crystal & symmetry & system & method & remark & result & measured \\
\hline
V2Ti2S7Se & P3m1 & - & PBE+D3(BJ) & - & calculated density 3.996 g cm⁻³; ⟨d_NN⟩ 2.384 angstrom; cell length a 3.280 angstrom; cell length c 22.34 angstrom; average nearest-neighbor distance at the 6-coordinate Ti site 2.392 angstrom & - \\
Sr3Sc3In2C2 & P-4m2 & - & r2SCAN & - & calculated density 4.384 g cm⁻³; ⟨d_NN⟩ 2.615 angstrom; cell length a 4.912 angstrom; cell length c 10.23 angstrom; average nearest-neighbor distance at the 2-coordinate Sc site 2.364 angstrom & - \\
tetragonal Sr₃TiRuO₇ & #107 & - & PBE & - & calculated density 5.469 g cm⁻³; ⟨d_NN⟩ 2.126 angstrom; cell length a 3.919 angstrom; cell length c 20.71 angstrom; average nearest-neighbor distance at the 6-coordinate Ti site 1.967 angstrom & - \\
2H-barium manganite & #194 & AFM, alternating (0001) planes & PBEsol & - & calculated density 6.013 g cm⁻³; ⟨d_NN⟩ 2.083 angstrom & BaMnO3 (β, hexagonal, P63/mmc): density = 6.07 g/cm³ (pycnometry) \\
trigonal ordered HfGe₀.₅Sn₀.₅ & #156 & - & PBE & - & calculated density 8.760 g cm⁻³; ⟨d_NN⟩ 2.860 angstrom; cell length a 4.358 angstrom; cell length c 12.64 angstrom; average nearest-neighbor distance at the 4-coordinate Hf site 2.889 angstrom & - \\
tetragonal ordered Sc₀.₄Ga₀.₄Al₀.₂N & #107 & - & PBE & - & calculated density 5.246 g cm⁻³; ⟨d_NN⟩ 2.069 angstrom; cell length a 3.112 angstrom; cell length c 21.33 angstrom; average nearest-neighbor distance at the 6-coordinate Ga site 2.159 angstrom & - \\
fcc niobium & - & - & PBE & - & calculated density 8.264 g cm⁻³; ⟨d_NN⟩ 2.978 angstrom; cell length a 4.211 angstrom; average nearest-neighbor distance at the 12-coordinate Nb site 2.978 angstrom & Nb (Im-3m): density = 8.569 g/cm³ (293 K) \\
cubic ordered Ba₀.₅Sr₀.₅TiO₃ & #225 & (001) in-plane biaxial strain of -2.4% & PBEsol & - & calculated density 5.848 g cm⁻³; ⟨d_NN⟩ 2.097 angstrom; shortest Ba–neighbor distance in the first coordination shell 2.718 angstrom; maximum distance from Ba to its first-shell neighbors 2.775 angstrom; strain perpendicular to the (001) plane 1.687 % & - \\
Pb3SiS & P3m1 & at 2 GPa & PBEsol & - & calculated density 8.788 g cm⁻³; ⟨d_NN⟩ 2.802 angstrom & - \\
monoclinic Hf₃Si₃N₈ & #5 & - & r2SCAN & - & calculated density 7.486 g cm⁻³; ⟨d_NN⟩ 1.793 angstrom; cell length a 9.278 angstrom; unit cell dimension b 7.334 angstrom; cell length c 6.596 angstrom; conventional unit cell angle β 133.7 ° & - \\
double perovskite Cs2AgInBr6 & Fm-3m & - & PBEsol & - & calculated density 4.943 g cm⁻³; ⟨d_NN⟩ 2.935 angstrom; cell length a 10.92 angstrom; average nearest-neighbor distance at the 2-coordinate Br site 2.729 angstrom & a = 11 Å (cubic double perovskite, powder, XRD) \\
cubic ordered Cd₀.₇₅Hg₀.₂₅Te & #215 & - & PBEsol & - & calculated density 6.397 g cm⁻³; ⟨d_NN⟩ 2.804 angstrom; cell length a 6.480 angstrom; average nearest-neighbor distance at the 4-coordinate Te site 2.806 angstrom & - \\
Ni4Mg3Si3 & Pm & - & PBEsol & - & calculated density 4.653 g cm⁻³; ⟨d_NN⟩ 2.377 angstrom; cell length a 5.304 angstrom; unit cell dimension b 3.887 angstrom; cell length c 6.783 angstrom; conventional unit cell angle β 90.04 ° & - \\
MgSnN2 & R3m & - & LDA & - & calculated density 5.176 g cm⁻³; ⟨d_NN⟩ 2.031 angstrom; cell length a 3.378 angstrom; cell length c 16.66 angstrom; average nearest-neighbor distance at the 4-coordinate Mg site 2.065 angstrom & - \\
orthorhombic WNb & #65 & - & PBEsol & - & calculated density 14.01 g cm⁻³; ⟨d_NN⟩ 2.769 angstrom; cell length a 3.195 angstrom; unit cell dimension b 4.524 angstrom; cell length c 4.537 angstrom; average nearest-neighbor distance at the 8-coordinate Nb site 2.772 angstrom & - \\
half-Heusler MnPdSb & F-43m & spins alternating (001) planes & PBE & - & calculated density 7.753 g cm⁻³; ⟨d_NN⟩ 2.701 angstrom & - \\
orthorhombic HfVSi₂ & #31 & - & LDA & - & calculated density 8.181 g cm⁻³; ⟨d_NN⟩ 2.467 angstrom; cell length a 3.654 angstrom; unit cell dimension b 6.360 angstrom; cell length c 4.988 angstrom; average nearest-neighbor distance at the 7-coordinate Hf site 2.699 angstrom & - \\
TlAlSSe & P4/mmm & - & PBE & - & calculated density 6.131 g cm⁻³; ⟨d_NN⟩ 2.797 angstrom; cell length a 3.956 angstrom; cell length c 5.925 angstrom; average nearest-neighbor distance at the 6-coordinate Al site 2.852 angstrom & - \\
TiTa2NbO8 & Pmmm & - & PBE & - & calculated density 7.410 g cm⁻³; ⟨d_NN⟩ 2.016 angstrom; cell length a 2.967 angstrom; unit cell dimension b 6.857 angstrom; cell length c 6.945 angstrom; average nearest-neighbor distance at the 6-coordinate Ta site 2.030 angstrom & - \\
hexagonal AlB₃As₄ & #187 & - & PBE+D3(BJ) & - & calculated density 3.764 g cm⁻³; ⟨d_NN⟩ 2.077 angstrom; cell length a 3.596 angstrom; cell length c 14.14 angstrom; average nearest-neighbor distance at the 3-coordinate As site 2.077 angstrom & - \\
rhombohedral CaMnS₂ & #160 & - & PBEsol & not the ground state & calculated density 2.626 g cm⁻³; ⟨d_NN⟩ 2.446 angstrom; cell length a 4.129 angstrom; cell length c 20.44 angstrom; average nearest-neighbor distance at the 4-coordinate Ca site 2.650 angstrom & - \\
tetragonal Ca₂TiCrO₆ & #123 & - & PBE & - & calculated density 4.082 g cm⁻³; ⟨d_NN⟩ 2.061 angstrom; cell length a 3.823 angstrom; cell length c 7.680 angstrom; average nearest-neighbor distance at the 6-coordinate Cr site 1.905 angstrom & - \\
monoclinic ordered PbGe₁.₅Si₁.₅ & #8 & - & PBEsol & - & calculated density 5.866 g cm⁻³; ⟨d_NN⟩ 2.464 angstrom; cell length a 13.67 angstrom; unit cell dimension b 4.136 angstrom; cell length c 7.278 angstrom; conventional unit cell angle β 99.56 ° & - \\
rock-salt tin selenide & #225 & - & PBEsol & - & calculated density 6.231 g cm⁻³; ⟨d_NN⟩ 2.975 angstrom; cell length a 5.951 angstrom; average nearest-neighbor distance at the 6-coordinate Sn site 2.975 angstrom & a = 6.02 Å (halite, 298 K); SnSe (Pnma): density = 6.17 g/cm³ (273 K) \\
orthorhombic InAgO & #67 & - & PBEsol & - & calculated density 7.400 g cm⁻³; ⟨d_NN⟩ 2.154 angstrom; cell length a 6.899 angstrom; unit cell dimension b 8.680 angstrom; cell length c 3.578 angstrom; average nearest-neighbor distance at the 2-coordinate Ag site 2.107 angstrom & - \\
rhombohedral CdSnAs₂ (cadmium tin arsenide) & #166 & - & PBEsol & - & calculated density 7.082 g cm⁻³; ⟨d_NN⟩ 2.816 angstrom; cell length a 3.972 angstrom; cell length c 19.61 angstrom; d_min(Sn–any atom) 2.817 angstrom & CdSnAs2 (chalcopyrite, I-42d): density = 5.72 g/cm³ \\
trigonal InBAl₂P₄ & #156 & - & PBEsol & - & calculated density 3.261 g cm⁻³; ⟨d_NN⟩ 2.249 angstrom; cell length a 3.751 angstrom; cell length c 12.68 angstrom; average nearest-neighbor distance at the 4-coordinate B site 2.182 angstrom & - \\
alpha-quartz silica & #152 & - & PBEsol & - & calculated density 2.592 g cm⁻³; cell length a 4.950 angstrom; cell length c 5.441 angstrom & density = 2.65 g/cm³ (α-quartz (low quartz)), a = 4.91, c = 5.371 Å (α-quartz, polycrystal, natural mineral in ore, XRD Rietveld refinement) \\
cubic ordered Mo₀.₂₅W₀.₇₅ & #225 & (001) in-plane biaxial strain of +1% & PBEsol & - & calculated density 17.05 g cm⁻³; ⟨d_NN⟩ 2.736 angstrom; shortest Mo–neighbor distance in the first coordination shell 2.736 angstrom; maximum distance from Mo to its first-shell neighbors 2.736 angstrom; strain perpendicular to the (001) plane -0.766 % & - \\
tetragonal Y₂CoTiO₆ & #123 & - & PBE & - & calculated density 5.669 g cm⁻³; ⟨d_NN⟩ 2.030 angstrom; cell length a 3.837 angstrom; cell length c 7.573 angstrom; average nearest-neighbor distance at the 6-coordinate Co site 1.902 angstrom & - \\
trigonal HfWN₂ & #156 & - & PBEsol & - & calculated density 12.54 g cm⁻³; ⟨d_NN⟩ 1.996 angstrom; cell length a 3.135 angstrom; cell length c 6.069 angstrom; average nearest-neighbor distance at the 4-coordinate Hf site 2.056 angstrom & - \\
cubic NiHf₂ & #225 & - & LDA & - & calculated density 12.40 g cm⁻³; ⟨d_NN⟩ 2.625 angstrom; cell length a 6.061 angstrom; average nearest-neighbor distance at the 4-coordinate Hf site 2.625 angstrom & - \\